{"formula": "trigonal TaMo3S4Se2Te2", "sg": "P3m1, No. 156", "xc": "r2SCAN+D3(BJ)", "E_form [eV per atom]": -0.81}
{"formula": "tetragonal Ti5Fe", "sg": "P4/mmm, No. 123", "xc": "HSE06", "E_form [eV per atom]": 0.08}
{"formula": "orthorhombic MgLu2O4", "sg": "Cmce, No. 64", "xc": "r2SCAN", "conduction-band effective mass [m0]": 0.38}
{"formula": "triclinic copper(II) metavanadate", "sg": "P-1, No. 2", "xc": "HSE06", "lattice parameter along the a axis [Å]": 3.597, "unit cell dimension b [Å]": 5.068, "c lattice constant [Å]": 6.794, "calculated density [g/cc]": 3.668, "mean NN distance [Å]": 1.718, "shortest bond length from V to its first coordination sphere [Å]": 1.629, "expt.": "a = 3.543 Å (diffraction, on the paper's own axes)"}